Calculated properties

When HfO2 (P21/c) is measured, the volume is 11.53 Å³/atom (diffraction).
Task: estimate the PET-OMat-S (machine-learned potential) result for monoclinic hafnium oxide.
Answer: cell volume per atom 11.7 A^3/atom

Task: estimate the r²SCAN result for BaHfTi2O7 in Imma.
Answer: cell volume per atom 12.3 A^3/atom

Task: estimate the MACE-MPA-0 (machine-learned potential) result for Ga6PN5 in P31m.
Answer: cell volume per atom 13.0 A^3/atom

Task: estimate the GGA-PBE result for Ta3Al5 in Pmmm (+2.4% isotropic strain within the (010) plane).
Answer: cell volume per atom 16.8 A^3/atom

Task: estimate the r²SCAN result for ordered Sc0.5Al0.5N in Cm.
Answer: cell volume per atom 9.9 A^3/atom

Task: estimate the GGA-PBE result for In2GaAlO6 in P-6m2 (-4.5% isotropic strain within the (0001) plane).
Answer: cell volume per atom 11.0 A^3/atom

In the lab, unstrained SrF2 (Fm-3m) shows a volume of 15.54 Å³/atom (diffraction).
Q: What does MACE-MPA-0 (machine-learned potential) give for cubic strontium fluoride (-1.2% isotropic strain within the (110) plane)?
A: The cell volume per atom is 16.7 A^3/atom.

Experimentally, unstrained Mg (P63/mmc) has a volume of 23.79 Å³/atom (diffraction).
Q: What does PET-OMAD-S (machine-learned potential) give for hcp magnesium (-1% isotropic strain within the (0001) plane)?
A: The cell volume per atom is 22.1 A^3/atom.

Q: What does MACE-MPA-0 (machine-learned potential) give for Lu2GaAlO6 in Cm?
A: The cell volume per atom is 12.8 A^3/atom.

Task: estimate the EAM (force field) result for Fe2CoNi in P4mm (remark: doubtful: it relaxed to a cell whose proportions differ from the given one's by over 8%).
Answer: cell volume per atom 11.5 A^3/atom

Q: What does PET-OMAD-S (machine-learned potential) give for NaLiAs2Se4 in Cm?
A: The cell volume per atom is 22.4 A^3/atom.

In experiments on Rb2PtC2 (P-3m1), the volume is 26.08 Å³/atom (diffraction).
Task: estimate the r²SCAN result for Rb2PtC2 in P-3m1.
Answer: cell volume per atom 26.3 A^3/atom